Crystal; Symmetry; System; expt.; Theory; Remark; Result
half-Heusler TiIrSb; -; at 2 GPa; TiIrSb (F-43m) at ambient pressure: optical gap 2.4 eV (diffuse reflectance); TASK; -; calculated band gap 1.22 eV
HfZr2Au; #123; -; -; HISS; -; lowest optical phonon at the zone centre (negative if imaginary) 76.37 cm⁻¹
Na4AuIBrCl; P2/m; -1.6% uniaxial strain along [001]; -; PBE0; -; calculated smallest direct gap 3.550 eV
CuInSiTe3Se; #1; -; -; HSE06; -; formation energy -0.34 eV per atom
TiTaV2Ge2; P4mm; -; -; PET-OMAD-S (machine-learned potential); -; formation energy -0.54 eV per atom
L12 MnPt3; #221; -; ordered moment 3.6 μB (for Mn); AM05+SOC; -; "density of states within about 0.2 eV of the Fermi level 0.862 states/eV per atom; largest spin moment on one atom 3.670 μB; largest orbital moment on one atom, in size 0.017 μB"
RbHg2InSe4; #23; -; -; r2SCAN+rVV10; -; volume 31.1 Å³ per atom
ZrNb2N3; #187; -; -; PBEsol; -; "resistivity from phonons at 300 K (in the basal plane) 24.21 μΩ cm; resistivity from phonons at 300 K (along c) 41.05 μΩ cm; electron-phonon coupling constant λ 0.294; electrons' mean free path at 300 K 8.066 nm"
Ba2IrPtO6; #225; -; -; r2SCAN; not the ground state; "density 9.234 g/cm³; mean distance to the nearest neighbour 2.180 Å"
Pt6AuMn; #225; -; -; HISS; "not the ground state; doubtful; without LO-TO splitting"; highest zone-center phonon frequency 201 cm⁻¹
Be2Zn2Se3Te; #160; -; -; mTASK; -; mean electron effective mass 0.24 electron masses
In2STe2; Imm2; -; -; SCAN+rVV10; -; calculated smallest direct gap 1.331 eV